DFT results

According to DFT-PBE, hexagonal InN in P-6m2, hexagonal (at 3 gigapascals) has a volume of 13.3 Å³ per atom. Experimentally, InN (P63mc) at ambient pressure has a volume of 15.39 Å³/atom (diffraction).

According to DFT-PBEsol, ScSn3Si4 in Pm-3m (+0.75% biaxial strain in the (001) plane) has a volume of 22.1 Å³ per atom.

According to DFT-PBE, tetragonal RbCd₂AsS in I-4m2, tetragonal has a volume of 33.2 Å³ per atom.

According to DFT-PBE, Rb3CuO2 in R-3c has a volume of 24.5 Å³ per atom. As measured, Rb3CuO2 (P21/c) has a volume of 23.79 Å³/atom (diffraction).

At the DFT-r2SCAN level, zinc-blende GaSb in F-43m shows a volume of 28.8 Å³ per atom.

According to MACE-MPA-0 (machine-learned potential), tetragonal AuAg₉In₂ in P4/mmm, tetragonal (biaxially strained by -2.4% in the (100) plane) has a volume of 18.4 Å³ per atom.

At the DFT-PBEsol level, monoclinic Ta₂Nb₄CN₂ in C2, monoclinic shows a volume of 13.4 Å³ per atom.

According to AM05, cubic Sr₂CoWS₆ in Fm-3m, cubic (at 8 gigapascals) has a volume of 18.3 Å³ per atom.